With DFT-PBE, we obtain for Ga2RuLi (#225) a cell parameter a of 6.070 Å, a density ρ of 7.348 g/cm³, a mean nearest-neighbour (NN) spacing of 2.628 Å and a shortest nearest-neighbor distance of 2.628 Å. In experiments on it, a = 6.077 Å (diffraction).
With DFT-r2SCAN, we obtain for PtNiGeSi (P21/m) a cell parameter a of 5.317 Å, a lattice parameter b of 3.551 Å, a unit-cell edge length c of 6.043 Å, a density ρ of 10.32 g/cm³, a mean nearest-neighbour (NN) spacing of 2.367 Å and a conventional unit-cell parameter β of 90.07 °.
With DFT-PBEsol, we obtain for In incorporated on the Al sublattice (12-fold site) in Al2CuIr (#67) ((010) biaxial strain ε_∥ = +1.2% (ordered-cell indexing), 1 of 16 sublattice sites) a cell parameter a of 5.127 Å, a lattice parameter b of 8.076 Å, a unit-cell edge length c of 5.263 Å, an average of the 12 shortest interatomic distances from the doping site of 2.765 Å and a change in average atomic volume of 1.078 %.
Calculations on CdZnO2 (P3m1) with DFT-PBE yield a cell parameter a of 3.433 Å, a unit-cell edge length c of 5.681 Å, a density ρ of 6.009 g/cm³, a mean nearest-neighbour (NN) spacing of 2.044 Å and a mean bond length at the Cd site for 4-fold coordination of 2.192 Å.
With DFT-PBEsol, we obtain for Sc5YN6 (#10) a cell parameter a of 5.566 Å, a lattice parameter b of 3.211 Å and a unit-cell edge length c of 7.863 Å.
With DFT-PBEsol, we obtain for GaAlN2 (P3m1) a cell parameter a of 3.147 Å and a unit-cell edge length c of 15.28 Å.
Calculations on an isolated sheet of Ta2PdS3Se3 with DFT-PBE yield a cell parameter a of 3.333 Å, a lattice parameter b of 18.69 Å, a mean nearest-neighbour (NN) spacing of 2.461 Å, a vertical distance between the top and bottom atoms of 3.774 Å and a mean bond length at the Se site for 3-fold coordination of 2.617 Å.
Calculations on Zn incorporated on the Al sublattice in TaAlBa2O6 (#123) (1 in every 4 substituted) with DFT-PBE yield a cell parameter a of 4.037 Å, a unit-cell edge length c of 8.261 Å, an average of the 6 shortest interatomic distances from the doping site of 2.196 Å and a change in average atomic volume of 2.369 %.